First-principles data

Calculations on Al3InSi2S2 (space group C2) with GW (G0W0@PBE) yield a calculated band-gap energy of 1.79 eV.
Calculations on KLuTe₂ (space group R3̄m) with DD-r2SCANH yield a calculated band-gap energy of 2.55 eV.
With B3LYP, we obtain for Ag₂HgSiSTe₃ (space group Cm) a calculated band-gap energy of 1.29 eV.
Calculations on LiScPb₂O₆ (space group R3) (uniaxial strain ∥ [112̄0]: +1.6%, transverse dimensions constant) with DD-RSH-CAM+SOC yield a calculated band-gap energy of 2.76 eV.
With hybrid DFT (HSE06), we obtain for MgIr₃ (space group Imm2) (-0.75% equibiaxial strain in (001)) a calculated band-gap energy of 0.00 eV.
Calculations on CsAuCl6 (space group R-3) with hybrid DFT (HSE06) yield a calculated band-gap energy of 2.35 eV.
Calculations on CaIn₂P₂ (space group R3̄m) (constrained to the BaIn₂P₂ lattice) with hybrid DFT (HSE06) yield a calculated band-gap energy of 0.53 eV.
With TASK, we obtain for CsKZrF₆ (space group P312) (-4.5% equibiaxial strain in (101̄0)) a calculated band-gap energy of 8.78 eV.
Calculations on hcp Ag (space group P6₃/mmc) (-2% equibiaxial strain in (112̄0)) with HSEsol yield a calculated band-gap energy of 0.00 eV. When unstrained Ag (phase not stated) is measured, the band gap is 0 eV (a metal, no gap).
With hybrid DFT (HSE06), we obtain for ScRhGe (space group P-62m) (on the lattice of ScCuGe) a calculated band-gap energy of 0.00 eV.
Calculations on VCoSi (space group F4̄3m) (+2.4% biaxial (001) strain at constant perpendicular cell length) with hybrid DFT (HSE06) yield a calculated band-gap energy of 1.32 eV.
With hybrid DFT (HSE06), we obtain for TaNb₂N₅ (space group Cmc2₁) a calculated band-gap energy of 1.93 eV.
Calculations on InGaN2 (space group R3m) with DFT (PBEsol) (remark: doubtful: the gap is so narrow that the bands may be crossed or inverted) yield a calculated band-gap energy of 0.10 eV. Measurements on In0.5Ga0.5N (alloy, wurtzite, P63mc) find a band gap of 1.75 eV (film, 295 K, optical absorption).
Calculations on GeSi₃ (space group Pmmn) (+3% biaxial (001) strain at constant perpendicular cell length) with MN12-SX yield a calculated band-gap energy of 0.68 eV.
Calculations on TiV₂CN₂ (space group I4mm) with DFT (LDA) yield a calculated band-gap energy of 0.00 eV.
Calculations on Ga₂Al₃P₄As (space group Imm2) (-1.2% equibiaxial strain in (010)) with DFT (PBEsol) yield a calculated band-gap energy of 1.24 eV.
Calculations on Ni₂Te (space group Cmcm) (+1.5% biaxial (010) strain at constant perpendicular cell length) with hybrid DFT (HSE06) yield a calculated band-gap energy of 0.00 eV.
With DFT (r2SCAN), we obtain for NaAlSe2 (space group I-42d) a calculated band-gap energy of 3.36 eV.
Calculations on KSrSb (space group F4̄3m) with DFT (PBEsol) yield a calculated band-gap energy of 1.32 eV.
Calculations on LaSe₂ (space group C2/m) with DFT (r2SCAN) yield a calculated band-gap energy of 1.56 eV. Experimentally, LaSe2 (P21/c) has a band gap of 1.06 eV (film, optical transmission).
Calculations on ScInN₂ (space group Pmmn) (at a pressure of 4 GPa) with DFT (PBEsol) yield a calculated band-gap energy of 1.73 eV.
With hybrid DFT (HSE06), we obtain for Pt₂CoIn (space group P4/mmm) (constrained to the Pt₂AuIn lattice) a calculated band-gap energy of 0.00 eV.
Calculations on MnSn₂ (space group I4/mcm) with hybrid DFT (HSE06) yield a calculated band-gap energy of 0.00 eV.
Calculations on CdGa2SiAs4 (space group I-42m) with hybrid DFT (HSE06) yield a calculated band-gap energy of 1.15 eV.
With HSE12, we obtain for Mg₂SeTe (space group R3m) (-1.2% equibiaxial strain in (0001)) a calculated band-gap energy of 2.84 eV.
With hybrid DFT (HSE06), we obtain for Sn₂CN₄ (space group Aea2) (+2.4% [001] uniaxial strain) a calculated band-gap energy of 2.81 eV.
Calculations on Ti₂CuPd₅ (space group I4/mmm) (-3.6% equibiaxial strain in (001)) with hybrid DFT (HSE06) yield a calculated band-gap energy of 0.00 eV.
With DFT (r2SCAN), we obtain for Ti₂NiAu (space group P4mm) (+2.4% biaxial (100) strain at constant perpendicular cell length) a calculated band-gap energy of 0.00 eV.
Calculations on FeSeS (space group Pmn2₁) ([010]–[001] shear strain: +1.5%) with hybrid DFT (HSE06) yield a calculated band-gap energy of 1.82 eV.
Calculations on Al2PAs (space group Pmc21) (+1.5% uniaxial strain along [100], other dimensions held) with DSH yield a calculated band-gap energy of 2.48 eV.
With RS-DDH, we obtain for fergusonite LuNbO4 (space group C2/c) a calculated band-gap energy of 5.71 eV.
With vdW-DF3-opt2, we obtain for Ca2AsPS6 (space group R3) (-0.5% biaxial strain in the (0001) plane) a calculated band-gap energy of 2.13 eV.